{"compound": "Cd₂As₃I", "space_group": "C2/c", "method": "PBEsol", "cell volume per atom [Å³ per atom]": 26.2, "experiment": "volume 26.35 Å³/atom (diffraction)"}
{"compound": "KGdO₂", "space_group": "R3̄m", "method": "PBEsol", "cell volume per atom [Å³ per atom]": 16.3}